First-principles data

At the PBE+D3(BJ) level, titanium trisulfide [P2$_1$/m] ((001) plane strained biaxially by +0.75%) shows a volume of 18.0 Å^3/atom. Experimentally, unstrained TiS3 (P21/m) has a volume of 18.12 Å³/atom (293 K, diffraction).
At the PET-OMat-S (machine-learned potential) level, AuAg$_3$In$_3$Ga [Amm2] ((010) plane strained biaxially by -3%) shows a volume of 20.1 Å^3/atom.
At the DFT-PBE level, Na2H4NiSe2O10 [P-1] (-1% biaxial strain in the (100) plane) shows a volume of 11.1 Å^3/atom.
At the DFT-PBE level, Ca$_2$CdGe [Fmmm] shows a volume of 25.6 Å^3/atom.